First-principles data

Task: estimate the PW91 result for PbSiGe2 (No. 156).
Answer: density of states at the Fermi energy 0.231 states/eV per atom and ⟨vF⟩ 4.162 10⁵ m/s

Task: estimate the GGA-PBEsol result for LiCa2In (No. 225).
Answer: theoretical density 3.027 g cm⁻³, mean nearest-neighbor separation 3.301 Å, lattice parameter along the a axis 7.623 Å and average of the 8 shortest interatomic distances from the In site 3.301 Å

Q: What does DFT-LDA give for ScBiAl2O6 (No. 123)?
A: The C33 is 392.3 GPa and the C44 is 133.2 GPa.

Task: estimate the GGA-PBE result for Mg5Zn3O8 (R3m) (+1% biaxial strain in the (0001) plane).
Answer: energy difference ΔE with respect to the unstrained lattice 1.966 meV atom⁻¹ and direction-averaged in-plane stress σip (positive for tension) 3.430 GPa

Task: estimate the PBE+D3 result for CdHg2Zn3O6 (No. 8).
Answer: E_form -0.93 eV/atom

Q: What does SevenNet-l3i5 (machine-learned potential) give for AlTaN2O (C2/m) (+1.6% biaxial strain in the (001) plane)?
A: The energy difference ΔE with respect to the unstrained lattice is 7.562 meV atom⁻¹ and the direction-averaged in-plane stress σip (positive for tension) is 6.149 GPa.

Task: estimate the GGA-PBE result for zinc-blende GaAs (F-43m) (-0.8% biaxial strain in the (001) plane).
Answer: theoretical density 5.108 g cm⁻³, mean nearest-neighbor separation 2.481 Å, shortest Ga–neighbor distance in the first coordination shell 2.481 Å, largest Ga–ligand distance in the first coordination shell 2.481 Å and (001) out-of-plane strain 0.666 %
In the lab, unstrained GaAs (F-43m) shows a density of 5.32 g/cm³ (semi-insulating).

Q: What does rev-vdW-DF2 give for Hg2ClI (No. 107) (+1% uniaxial strain along [110])?
A: The lowest q = 0 optical phonon frequency ν_opt (minus sign if imaginary) is 31.05 1/cm.

Task: estimate the HSE06@PBE result for WSSe (No. 160).
Answer: calculated direct band gap 2.390 eV
In the lab, WSSe (alloy, P63/mmc) shows an optical gap of 1.77 eV (1 layer, micro-photoluminescence peak).

Task: estimate the GGA-PBEsol result for a 2D sheet of In2GaSe2S (-1.5% uniaxial strain along a shortest lattice vector).
Answer: lattice parameter along the a axis 3.789 Å, b lattice parameter 20.10 Å, mean nearest-neighbor separation 2.508 Å, distance between the outermost atomic planes 5.271 Å, shortest In–neighbor distance in the first coordination shell 2.536 Å and largest In–ligand distance in the first coordination shell 2.763 Å

Q: What does PET-OMAD-S (machine-learned potential) give for ZnSiN2 (R3m)?
A: The lowest q = 0 optical phonon frequency ν_opt (minus sign if imaginary) is 173.0 1/cm.

Task: estimate the GGA-PBEsol result for a 2D sheet of SnPtS2Se2.
Answer: calculated direct band gap 1.387 eV